r2SCAN meta-GGA predicts that Ca₂Ni₂GaSi₃ (Amm2) has a shear modulus of 57 GPa and a Young's modulus of 141 GPa.

r2SCAN meta-GGA predicts that EuSiO₂(OH)₂ (C2) has a volume of 11.4 Å³/atom.

HSE06 hybrid DFT gives Sc₂Al₂CO₄ (R3m) a computed band gap of 1.91 eV.

r2SCAN+rVV10 predicts that Cs₂CoCrS₄ (C2) has a largest atomic moment of 2.09 μB, a magnetisation of 0.00 T and a lead of parallel spins over the best other order of -62 meV per magnetic atom.

r2SCAN+rVV10 gives YAlH₆ (R3̄m) a magnetic moment of 0.00 μB/atom.

r2SCAN+U predicts that V₂SiO₆ (Fdd2) has a magnetic moment of 0.00 μB/atom.

r2SCAN meta-GGA gives ReMnB (Pnma) a volume of 10.4 Å³/atom.

Experimentally, NaFeO2 (R-3m) has a saturation moment per atom of 1.25 μB (in a saturating field, pulsed-field magnetization to 25 T). GGA-PBE gives α-sodium ferrite (R3̄m) a magnetic moment of 0.00 μB/atom.

r2SCAN meta-GGA predicts that barium thiosilicate (Ba₂SiS₄) (P2₁/m) has a magnetic moment of 0.00 μB/atom.

r2SCAN meta-GGA gives Mn₃AlO₆ (Pna2₁) a volume of 10.3 Å³/atom.

r2SCAN meta-GGA gives Ca2TiO4 (Fddd) a formation energy of -3.34 eV/atom.

r2SCAN meta-GGA gives K5Th2F13 (Amm2) a density of 4.62 g/cm³, an energy above competing phases of 16 meV/atom and a cohesive energy of 5.16 eV/atom.

GGA-PBE predicts that Bi2GeO5 (Cmc21) has a density of 7.77 g/cm³, an energy above competing phases of 10 meV/atom and a cohesive energy of 4.45 eV/atom.

r2SCAN+rVV10 gives uranyl fluoride (UO₂F₂) (R3̄m) a magnetic moment of 0.00 μB/atom.

r2SCAN meta-GGA gives NiIr₃Si₂ (P2₁/m) a formation energy of -0.52 eV/atom.

DD-r2SCANH gives Na₂CoH₅ (P4/mmm) an excess of the least direct gap over the band gap by DD-r2SCANH of 0.09 eV.